DFT results

* Ti2PBi (space group P63/mmc), at the lattice parameters of Ti2PSb: PBEsol density of states within about 0.2 eV of the Fermi level 0.389 states/eV per atom
* Fe6Co (space group R-3m), at 3 GPa: HSE06 density of states within about 0.2 eV of the Fermi level 0.433 states/eV per atom, spin polarisation near the Fermi level -57.28 %, largest spin moment on one atom 2.995 μB
* Zr4CuAl (space group P4/mmm): PBEsol density of states within about 0.2 eV of the Fermi level 0.752 states/eV per atom
* CoCu (space group P3m1), at 2 GPa: r²SCAN+rVV10 density of states within about 0.2 eV of the Fermi level 0.430 states/eV per atom, mean Fermi velocity 5.926 10⁵ m/s, spin polarisation near the Fermi level -37.90 %, largest spin moment on one atom 1.795 μB
* Ta2W2Ru (space group I4/mmm): PBEsol density of states within about 0.2 eV of the Fermi level 0.751 states/eV per atom, shear modulus (Hill average) 103.8 GPa, Young's modulus (Hill average) 277.3 GPa, elastic constant C11 394.8 GPa, elastic constant C12 256.9 GPa, elastic constant C13 200.3 GPa
* LuNiZn4 (space group F-43m), on the lattice of LuRuZn4: HISS density of states within about 0.2 eV of the Fermi level 0.469 states/eV per atom
* CdSr2RhO5 (space group Immm), -0.75% isotropic strain within the (001) plane: r2SCAN density of states within about 0.2 eV of the Fermi level 0.252 states/eV per atom, energy relative to the unstrained cell 1.450 meV/atom, mean in-plane stress, positive in tension -1.977 GPa
* Au3B2 (space group Imma), at the lattice parameters of Ir3B2: r2SCAN density of states within about 0.2 eV of the Fermi level 0.325 states/eV per atom
* YPt2Sn (space group P63/mmc), +3% uniaxial deformation along [1-100], cell otherwise fixed: LDA density of states within about 0.2 eV of the Fermi level 0.460 states/eV per atom
* MgTaO3 (space group Cmcm): PBEsol density of states within about 0.2 eV of the Fermi level 0.141 states/eV per atom
* fcc Ni: PBEsol density of states within about 0.2 eV of the Fermi level 1.684 states/eV per atom, mean Fermi velocity 2.801 10⁵ m/s, spin polarisation near the Fermi level -80.01 %, largest spin moment on one atom 0.604 μB, magnetocrystalline anisotropy (positive for an easy axis) 0.000 meV/atom, magnetocrystalline anisotropy per volume (positive for an easy axis) 0.000 MJ/m³; vs experiment: ordered moment = 0.6 μB (for Ni, reduced to saturation at 0 K), magnetic anisotropy constant = -0.0045 MJ/m³ (298 K)
* LaNiO3 (space group R-3c), -1.5% biaxial strain in the (0001) plane: vdW-DF3-opt1 density of states within about 0.2 eV of the Fermi level 0.387 states/eV per atom